Calculated properties

monoclinic NaY(IO3)4 (Cc, no. 9) by r2SCAN+rVV10 => computed E_gap 3.66 eV
AgBiSe2 (I41/amd) by DFT-HSE06 => computed E_gap 0.37 eV [lab value: AgBiSe2 (P-3m1): band gap = 0.6 eV (at an unstated temperature)]
YPbSn2 (P4/mmm) by DFT-r2SCAN => computed E_gap 0.00 eV
cubic calcium chloride iodide (CaICl) (P2_13, no. 198) by DD-RSH-CAM with spin-orbit coupling => computed E_gap 6.50 eV
K8Li6Be6SiF30 (P3) by r2SCAN+rVV10 => computed E_gap 7.08 eV
MgHfN2 (I41/amd) by DFT-HSE06 => computed E_gap 1.80 eV
hexagonal BeWN2 (P-6m2, no. 187) by DFT-r2SCAN => computed E_gap 0.77 eV
K2SnO3 (Cmc21) by DFT-HSE06 => computed E_gap 3.93 eV
trigonal TlAlW2O8 (P-3m1, no. 164) by DFT-r2SCAN => computed E_gap 5.18 eV
Be2PtSe3 (Cc) by DFT-HSE06 => computed E_gap 0.00 eV
monoclinic potassium tin tribromide (KSnBr3) (P2_1/m, no. 11) by DFT-HSE06 => computed E_gap 3.43 eV
rock-salt zirconium monohydride (Fm-3m, no. 225) by DFT-r2SCAN => computed E_gap 0.00 eV
YScV2O8 (I-4m2) by DFT-r2SCAN => computed E_gap 3.16 eV
rhombohedral potassium trichlorostannate (KSnCl3) (R3c, no. 161) by DFT-HSE06 => computed E_gap 2.86 eV
NbReO6 (I4mm) by vdW-DF-cx => computed E_gap 0.40 eV
trigonal Ba2TiWS6 (P-3m1, no. 164) by DFT-HSE06 => computed E_gap 0.00 eV
tetragonal Tl2SrCl4 (I4/mmm, no. 139) by DFT-HSE06 => computed E_gap 4.15 eV
rhombohedral CsBeI3 (R3m, no. 160) by DFT-HSE06 => computed E_gap 4.18 eV
trigonal RbLiCrO4 (P31c, no. 159) by DFT-HSE06 => computed E_gap 4.44 eV
double perovskite cesium sodium scandium chloride by DFT-HSE06 => computed E_gap 5.55 eV
cubic NaIn2Bi (Fm-3m, no. 225) by DFT-r2SCAN => computed E_gap 0.00 eV
rhombohedral perovskite cesium germanium bromide by evGW0 => computed E_gap 2.15 eV
orthorhombic BaBr2 (Pnma) by DFT-HSE06 => computed E_gap 5.34 eV
TlI (Cmcm) by an optimally tuned hybrid with spin-orbit coupling => computed E_gap 2.59 eV [lab value: band gap = 2.79 eV]